Simulation summary

orthorhombic C4Hf2NbV (Cmmm, No. 65)
functional: DFT-PBEsol
density of states within about 0.2 eV of the Fermi energy: 0.394 states/eV per atom
Voigt–Reuss–Hill shear modulus: 200.5 GPa
VRH Young's modulus: 483.6 GPa
VRH Poisson's ratio: 0.206
polycrystalline P-wave velocity: 7.253 km s⁻¹
S-wave velocity of the polycrystalline material: 4.412 km s⁻¹

tetragonal CNRuW (I41md, No. 109)
functional: vdW-DF2
density of states within about 0.2 eV of the Fermi energy: 0.677 states/eV per atom

double perovskite Ba2FeO6W (Fm-3m, No. 225)
functional: DFT (LDA)
density of states within about 0.2 eV of the Fermi energy: 0.251 states/eV per atom
spin polarisation near the Fermi level: -100 %
largest local magnetic moment (spin contribution): 3.606 μ_B
measured: Ba2FeO6W (I4/m): ordered moment = 3.49 μB (for Fe, 10 K, neutron powder diffraction)

cubic NbPt3 (Pm-3m, No. 221)
functional: r²SCAN+SOC
density of states within about 0.2 eV of the Fermi energy: 1.289 states/eV per atom
avg. Fermi velocity vF: 2.292 10⁵ m/s

tetragonal BCNi4 (P4/mmm, No. 123)
functional: DFT (r2SCAN)
density of states within about 0.2 eV of the Fermi energy: 0.235 states/eV per atom

trigonal Al6La2Pd (P-3m1, No. 164)
functional: DFT-PBEsol
density of states within about 0.2 eV of the Fermi energy: 0.600 states/eV per atom
Voigt–Reuss–Hill shear modulus: 38.10 GPa
VRH Young's modulus: 98.58 GPa
second-order elastic constant C11: 126.4 GPa
second-order elastic constant C12: 45.89 GPa
second-order elastic constant C13: 64.58 GPa

Sc2HfN2 (Immm)
functional: DFT (r2SCAN)
density of states within about 0.2 eV of the Fermi energy: 0.476 states/eV per atom

ScPt2Zn3 (P6/mmm)
functional: DFT (LDA)
density of states within about 0.2 eV of the Fermi energy: 0.530 states/eV per atom

orthorhombic P2VW (Pmc21, No. 26)
functional: optB88-vdW
density of states within about 0.2 eV of the Fermi energy: 0.596 states/eV per atom

trigonal Pb3Si2Sn3 (P3m1, No. 156)
functional: hybrid DFT (HSE06)
density of states within about 0.2 eV of the Fermi energy: 0.158 states/eV per atom

hexagonal Al3CoGe2Sc3 (P-62m, No. 189), +1% biaxial strain in the (10-10) plane
functional: DFT-PBEsol
density of states within about 0.2 eV of the Fermi energy: 0.319 states/eV per atom
strain energy Es: 2.444 meV per atom
average in-plane normal stress (+ tensile, − compressive): 2.304 GPa

tetragonal La2N2Zn (I4/mmm, No. 139), on the lattice of MgLa2N2
functional: WC
density of states within about 0.2 eV of the Fermi energy: 0.304 states/eV per atom

trigonal MoNbTi4 (P3m1, No. 156)
functional: DFT-PBEsol
density of states within about 0.2 eV of the Fermi energy: 1.518 states/eV per atom
Voigt–Reuss–Hill shear modulus: 17.09 GPa
VRH Young's modulus: 49.33 GPa
second-order elastic constant C11: 174.3 GPa
second-order elastic constant C12: 155.9 GPa
second-order elastic constant C13: 107.3 GPa

Ti2CuB2 (Cmmm)
functional: HISS+SOC
density of states within about 0.2 eV of the Fermi energy: 0.262 states/eV per atom

1T-palladium ditelluride, -2% uniaxial strain along [11-20]
functional: rSCAN
density of states within about 0.2 eV of the Fermi energy: 0.461 states/eV per atom
avg. Fermi velocity vF: 6.594 10⁵ m/s

orthorhombic AgInSr (Imm2, No. 44), -2.25% biaxial strain in the (001) plane
functional: r²SCAN+rVV10
density of states within about 0.2 eV of the Fermi energy: 0.577 states/eV per atom
strain energy Es: 6.550 meV per atom
average in-plane normal stress (+ tensile, − compressive): -1.625 GPa